Computed values

1. Cs2BrI in P4/mmm: PET-OMAD-S (machine-learned potential) bulk elastic modulus 11 GPa
2. ordered In0.75Ga1.25NAs in P3m1, No. 156: PET-MAD-S 1.6 (machine-learned potential) C44 36.02 GPa
3. ordered In0.6Ga0.2Al0.2N in Cm, No. 8: PBEsol a-axis length 10.48 angstrom, lattice constant b 3.012 angstrom, length of lattice vector c 7.939 angstrom, density 7.231 g cm⁻³, average nearest-neighbor distance 2.067 angstrom, β (conventional cell) 110.4 deg
4. rock salt chromium nitride in Fm-3m, No. 225: CHGNet 0.3.0 (machine-learned potential) (remark: not the ground state) G_VRH 44.74 GPa, Hill Young's modulus E_H 122.9 GPa, C11 264.7 GPa, C12 111.2 GPa, C44 30.68 GPa, Poisson's ratio (Voigt–Reuss–Hill average) 0.374 [experiment: Young's modulus 400 GPa (B1-NaCl); CrN (Fm-3m): C11 540 GPa (film, X-ray diffraction strain analysis of a polycrystalline coating), Poisson's ratio 0.22 (film)]